First-principles data

compound; symmetry; case; experimental value; theory; remark; result
PbB₂O₄; R-3; -; -; HSE06; -; theoretical VBM–CBM gap 4.74 eV
LiCuMoO₄; I-4; -; -; r2SCAN+D4; -; volume 13.1 Å3/atom
AgO; F-43m; -; -; r2SCAN; the magnetic order is undecided; "highest magnetic moment on any atom 0.53 μ_B; magnetisation μ_0M 0.33 T; magnitude of the spin polarization at the Fermi level 49 %; energy advantage of parallel spin alignment over the best alternative arrangement 1 meV per magnetic atom"
BaZr(AsO₄)₂; C2/m; -; -; r2SCAN+rVV10; -; volume 15.6 Å3/atom
Li₂NiNCl; P4/mmm; -; -; r2SCAN; -; "highest magnetic moment on any atom 0.97 μ_B; magnetisation μ_0M 0.00 T; energy advantage of parallel spin alignment over the best alternative arrangement -164 meV per magnetic atom"
Li₃YSb₂; P-3m1; -; -; HSE06; -; net spin moment 0.00 μB per atom
TlInCl₂; Fm-3m; -; -; r2SCAN+rVV10; -; volume 27.1 Å3/atom
ordered Zr₀.₅Ti₀.₅O₂; P2/c; -; Zr0.5Ti0.5O2 (orthorhombic, Pbcn): density 5.15 g/cm³ (theoretical density from unit cell); r2SCAN; -; "crystal density 5.30 g cm⁻³; formation energy ΔE_cp relative to the most competing phases 5 meV/atom; cohesion energy 7.15 eV per atom"
calcite-type FeBO3; R-3c; -; -; r2SCAN+U; -; formation enthalpy -2.19 eV per atom
Li₂HgSCl₂; Cmc2₁; -; -; PBEsol; -; theoretical VBM–CBM gap 3.48 eV
SrPtP; P6₃/mmc; -; -; PBEsol; -; square-wire resistivity ρ (w = 8 nm, T = 300 K) 32.2 μΩ·cm
CaMgNiH₄; P2₁3; -; -; r2SCAN+rVV10; -; net spin moment 0.00 μB per atom
Tl₄HgI₂Br₄; P4/mnc; -; -; an optimally tuned hybrid with spin-orbit coupling; -; theoretical VBM–CBM gap 2.98 eV
Cs₃PdH₃; P4/mmm; -; -; HSE06; -; theoretical smallest direct band-gap energy E_g,dir 1.99 eV
KPdSb; Cmcm; -; -; r2SCAN; -; formation enthalpy -0.57 eV per atom
KMg2Zn2P3; R-3m; -; -; PBEsol; -; crystal density 3.06 g cm⁻³
Pd5TlP; P4/mmm; -; -; PBEsol; -; "phonon contribution to the resistivity at T = 300 K along the best-conducting axis 8.68 μΩ·cm; electrical resistivity anisotropy ratio (max/min) 1.80; phonon-limited electrical resistivity at 77 K from the Ziman formula 2.20 μΩ·cm; phonon-limited (1/ρ)(dρ/dT) at T = 300 K 0.36 % per K; Drude scattering time τ at 300 K 37.1 fs; plasma frequency (PBEsol) 3.27 eV"
Ba₂SbF₂; I4/mmm; -; -; r2SCAN+rVV10, from the optical spectrum; -; conduction-electron plasma energy 3.53 eV
sulvanite-type Cu₃TaS₄; P-43m; -; -; r2SCAN+rVV10 with independent particles and HSE06's gap, where absorption reaches 1 per μm; by direct transitions alone, 0.52 eV above the indirect gap; photon energy at which the absorption coefficient reaches 1 μm⁻¹ 3.43 eV
NbRe; Pm-3m; -; -; r2SCAN; -; net spin moment 0.00 μB per atom
Li₆BeO₄; Fd-3m; temperature: 300, bands: hse06, carriers: holes, doping: 19; -; strained cells' levels (r2SCAN, without spin-orbit coupling); -; valence-band deformation potential 2.5 eV
Rh₂BH; P6₃/mmc; -; -; r2SCAN; -; "crystal density 9.84 g cm⁻³; cohesion energy 5.06 eV per atom; total DOS at the Fermi energy 0.601 per eV per atom"
UV2O8; Cmm2; -; UV2O8 (Pnma): volume 15.90 Å³/atom (diffraction); r2SCAN; -; volume 12.9 Å3/atom
Na₂PdAg₃; R-3m; -; -; linear response in PBEsol; -; electron-phonon coupling strength 0.14
Th₂SbO₃; I4/mmm; -; -; r2SCAN; -; volume 19.1 Å3/atom
Rb₂Li₆Pd; Fm-3m; -; -; r2SCAN; -; "highest magnetic moment on any atom 0.03 μ_B; magnetisation μ_0M 0.01 T; magnitude of the spin polarization at the Fermi level 19 %"
WRePt2; P4/mmm; wavelength: 633, thickness: 10; -; PBE; -; "volume-normalized absorption cross-section of a small spherical particle in water, averaged over λ = 700–1350 nm 3.8 μm² per μm³; average interband ε_2 from 800 to 2500 nm 60.2"
BaCaNI; R3m; -; -; r2SCAN+rVV10 with independent particles and HSE06's gap, where absorption reaches 1 per μm; by direct transitions alone, 0.18 eV above the indirect gap; photon energy at which the absorption coefficient reaches 1 μm⁻¹ 2.83 eV
LiEr₃SiS₇; P6₃; -; -; r2SCAN+rVV10; -; "minimum optical phonon frequency at q = 0 47 cm^-1; max. Gamma-point phonon frequency (incl. LO/TO splitting) 570 cm^-1; average polar-mode frequency ⟨ω⟩ 151 cm^-1"
MgPd₂Sn; Cmcm; -; -; r2SCAN; -; "solar-weighted absorptance of a planar surface 35 %; plasmonic figure of merit −ε′/ε″ at 633 nm 0.43; R at 633 nm 60 %; visible light transmittance of a film 10 nm thick 30 %; difference in %R between polarizations (λ = 633 nm) 9 points; median-to-maximum ratio of the plasma frequencies along the three principal axes 0.99"
HfMoSi; F-43m; wavelength: 633, thickness: 10; -; PBE, for the best-conducting or the mean polarisation; -; energy of the lowest-lying plasmon mode for the most conducting or the mean polarization 18.51 eV
NaNH₂; C2/c; -; -; r2SCAN; -; theoretical smallest direct band-gap energy E_g,dir 2.95 eV